Calculated properties

crystal & symmetry & system & functional & remark & result & measured \\
\hline
Au2AgZn & P4/mmm & - & r²SCAN & - & density of electronic states g(E) within roughly 0.4 eV on either side of the Fermi level 0.265 states/eV per atom & - \\
Zn4TeS3 & Pm & - & rVV10 & - & E_f -0.70 eV/atom & - \\
BaMgAsH & P3m1 & - & N12 & - & relative permittivity ε_r (electronic contribution, averaged over directions) 8.909; mean long-wavelength refractive index 2.985; birefringence (n_e − n_o) -0.176 & - \\
FrInSe2 & R-3m & - & r2SCAN+D3(BJ)-ATM & - & electron effective mass m* 0.14 m_e & - \\
BaZn2Al3 & P6/mmm & - & SCAN & - & density of electronic states g(E) within roughly 0.2 eV on either side of the Fermi level 0.395 states/eV per atom & - \\
Nb4Co3Ir & I4/mmm & - & RPA@r2SCAN & - & E_f -0.13 eV/atom & - \\
K6OSI2 & Fm-3m & - & HSE06 & - & ρ 2.471 g/cm³; mean nearest-neighbour distance 2.944 angstrom; lattice constant a 11.30 angstrom; average distance from the K site to its first coordination shell 2.632 angstrom & - \\
HfV2C2 & Immm & - & PBEsol & - & density of electronic states g(E) within roughly 0.2 eV on either side of the Fermi level 0.339 states/eV per atom; G_Hill 151.2 GPa; E_Hill 367.7 GPa; ν (Hill average) 0.216; isotropic aggregate V_P 6.980 km s⁻¹; transverse acoustic velocity v_T in polycrystalline form 4.203 km s⁻¹ & - \\
CdMnTe2 & Pmm2 & keeping the CdZnTe2 lattice & LDA & - & density of electronic states g(E) within roughly 0.4 eV on either side of the Fermi level 0.463 states/eV per atom; spin polarization P close to the Fermi level -68.20 %; largest on-site spin moment 4.187 μB & - \\
CoCuAl2 & Cmme & - & r²SCAN & - & E_f -0.36 eV/atom & - \\
chalcopyrite AgInSe2 & - & under biaxial strain of +0.5% in the (110) plane & HSE06 & without LO-TO splitting & top zone-centre optical mode 207 cm^-1 & unstrained AgInSe2 (I-42d): highest zone-centre phonon 219 cm⁻¹ (single crystal, polarised far-infrared reflectivity at room temperature) \\
Nb2TaRh & P4/mmm & - & PET-OMat-S (machine-learned potential) & - & G_Hill 49.34 GPa; E_Hill 136.5 GPa; C11 242.1 GPa; C12 195.4 GPa; C13 156.7 GPa; C33 255.8 GPa & - \\
V2Mn3Al & Cmmm & +1.6% axial strain along [100] at fixed cross-section & r²SCAN & doubtful & mean nearest-neighbour distance 2.595 angstrom; shortest Mn–neighbor distance in the first coordination shell 2.568 angstrom; distance from manganese to the furthest atom in its first coordination sphere 3.055 angstrom & - \\
Li2ZnGeSe4 & I-42m & - & r²SCAN & - & lowest zone-center optical phonon frequency (negative if imaginary) 73.27 cm^-1; relative permittivity ε_r (electronic contribution, averaged over directions) 5.578; mean long-wavelength refractive index 2.362 & - \\
Ba2TaO4 & I4/mmm & external pressure of 4 GPa & OFR2 & - & cell volume per atom 15.3 Å^3/atom & - \\
Sr2TeI2 & P-3m1 & +1% biaxial strain in the (0001) plane & HSE06+D3 & - & lattice strain Δd/d_0 of the (0001) planes -0.935 % & - \\
RuSi & Immm & - & HISS & - & cell volume per atom 12.9 Å^3/atom & - \\
Si5C & P3m1 & under biaxial strain of -0.8% in the (0001) plane & HSE06 & - & calculated electronic band gap 0.00 eV & - \\
In2Ga3As3Bi2 & R3m & - & rMS-RPBEl & doubtful: the cell isn't fully relaxed & calculated electronic band gap 0.00 eV & - \\
Y2S2Se & Immm & - & PET-OMat-S+D3(BJ) (machine-learned potential) & - & G_Hill 24.33 GPa; E_Hill 63.46 GPa; ν (Hill average) 0.304; isotropic aggregate V_P 4.653 km s⁻¹; transverse acoustic velocity v_T in polycrystalline form 2.469 km s⁻¹; Debye characteristic temperature from elastic data 274.9 K & - \\
ScTiB4 & P6/mmm & - & PBEsol & doubtful: two programs disagree under PBEsol & electrical resistivity at 300 K 6.5 μΩ-cm & - \\
La4SnGe3 & Cm & under biaxial strain of -3% in the (010) plane & HSE06 & - & density of electronic states g(E) within roughly 0.2 eV on either side of the Fermi level 0.696 states/eV per atom; energy relative to the unstrained structure 24.88 meV/atom; mean biaxial stress (tension positive) -4.774 GPa & - \\
MoSi2-type Au2Al & I4/mmm & +1.6% uniaxial strain along [110] & r²SCAN & - & cell volume per atom 16.5 Å^3/atom & - \\
HfV3S3Se5 & P3m1 & on the lattice of HfSn3S3Se5 & r2SCAN+D3(BJ) & - & calculated electronic band gap 0.00 eV & - \\